Computed values

In2Ga2P3As (space group R3m); GFN1-xTB (tight binding); volume: 24.3 Å³ per atom
dhcp Pd (space group P63/mmc); GFN1-xTB (tight binding); volume: 15.9 Å³ per atom; vs observed: Pd (Fm-3m): volume 14.75 Å³/atom (diffraction)
Mg2SSe (space group P-4m2), -1% uniaxial strain along [110]; WC; volume: 24.3 Å³ per atom
AgScOS (space group P3m1); MACE-MPA-0 (machine-learned potential); volume: 18.5 Å³ per atom
FeCoMn (space group P3m1); GGA-PBEsol (remark: doubtful); volume: 10.1 Å³ per atom
Sc5AlN6 (space group C2/m); r²SCAN; volume: 10.9 Å³ per atom
PbZnTe2 (space group R-3m); GGA-PBEsol; volume: 27.6 Å³ per atom
Y2Sc2AlN5 (space group Cm), -1.2% uniaxial strain along [100]; PET-MAD-S 1.6+D3(BJ) (machine-learned potential); volume: 12.1 Å³ per atom
ScZnInO4 (space group R3m), +0.75% biaxial strain in the (11-20) plane; MACE-MPA-0 (machine-learned potential); volume: 13.2 Å³ per atom
NaNCO (space group R3m), +2.4% uniaxial strain along [0001]; r²SCAN; volume: 14.0 Å³ per atom; vs observed: unstrained NaNCO (R3m): volume 13.93 Å³/atom (diffraction)
MgPbSSe (space group R3m), -2.4% biaxial strain in the (11-20) plane; PET-OMAD-S (machine-learned potential); volume: 22.2 Å³ per atom
CdAg (space group Pm-3m); optB88-vdW; volume: 19.8 Å³ per atom; vs observed: volume 18.46 Å³/atom (diffraction)
BiScAl2O6 (space group I-42m); GGA-PBEsol; volume: 10.1 Å³ per atom
InGaAlP3 (space group Cm), Cm order with 71% unlike pairs; GGA-PBE; volume: 22.5 Å³ per atom
cubic GaSb; GGA-PBEsol; volume: 28.6 Å³ per atom
CdZn4Te5 (space group I-4m2), +1% biaxial strain in the (001) plane; MACE-MPA-0 (machine-learned potential); volume: 31.4 Å³ per atom
luzonite AlGa3As4 (space group P-43m); DFT-LDA; volume: 22.2 Å³ per atom
WSSe (space group Cm); GFN1-xTB (tight binding); volume: 17.8 Å³ per atom
PtSSe (space group P63mc); PBE+D3(BJ); volume: 19.7 Å³ per atom
InAl3As4 (space group R3m), -1.6% biaxial strain in the (0001) plane; GGA-PBE; volume: 24.4 Å³ per atom
HfZr2N3 (space group P-6m2); PET-OMAD-S (machine-learned potential); volume: 11.6 Å³ per atom
C40 VSi2 (space group P6422), -4.5% biaxial strain in the (10-10) plane; DFT-LDA; volume: 11.3 Å³ per atom; vs observed: unstrained VSi2 (P6422): volume 12.82 Å³/atom (diffraction)
Mo6SnAs (space group Pm-3); GGA-PBE; volume: 16.0 Å³ per atom
CdHgSSe (space group R3m), -0.5% uniaxial strain along [0001]; MACE-MPA-0 (machine-learned potential); volume: 28.6 Å³ per atom
Ga8P3As5 (space group P2), -2.25% uniaxial strain along [100]; r²SCAN; volume: 21.5 Å³ per atom
rock-salt InN (space group Fm-3m); GGA-PBEsol; volume: 12.5 Å³ per atom; vs observed: InN (P63mc): volume 15.39 Å³/atom (diffraction)
KBaFe4As4 (space group C2/m), +1.5% biaxial strain in the (100) plane; GGA-PBEsol; volume: 19.1 Å³ per atom
Rb2Sr8Si3S5 (space group Fmm2); r²SCAN; volume: 31.6 Å³ per atom
wurtzite CuCl (space group P63mc), -2% uniaxial strain along [1-100]; PET-OMat-S+D3(BJ) (machine-learned potential); volume: 18.7 Å³ per atom; vs observed: unstrained CuCl (P63mc): volume 21.25 Å³/atom (diffraction)
Ba3WS6 (space group Fm-3m); PET-OMat-S (machine-learned potential); volume: 29.6 Å³ per atom
MgI2 (space group R-3m), -2.4% biaxial strain in the (0001) plane; SevenNet-l3i5+D3(BJ) (machine-learned potential); volume: 32.7 Å³ per atom; vs observed: unstrained MgI2 (P-3m1): volume 34.18 Å³/atom (150 K, diffraction)
PtCoNi2Si8 (space group R3m), at 6 GPa; GGA-PBE; volume: 13.5 Å³ per atom